First-principles data

| crystal | space group | method | result | measured |
|---|---|---|---|---|
| ordered Ge₀.₃₇₅Sn₀.₆₂₅ | R3m | DFT (PBEsol) | density of states within about 0.2 eV of the Fermi level 0.159 states/eV per atom | - |
| 1T-SnSe₂ | P3̄m1 | rVV10 | volume 27 Å³/atom | volume 25.74 Å³/atom (diffraction) |
| Cs₂Rb₂NaAg₃S₄ | Fmm2 | MVS | hole mass (harmonic mean over directions) 1.093 m_e | - |
| ordered In₀.₅Al₀.₅Si | P4/mmm | DFT (PBEsol) | density of states within about 0.2 eV of the Fermi level 0.456 states/eV per atom; mean Fermi velocity 9.804 10⁵ m/s; shear modulus (Hill average) 8.74 GPa; Young's modulus (Hill average) 25.00 GPa; elastic constant C11 77.91 GPa; elastic constant C12 70.14 GPa | - |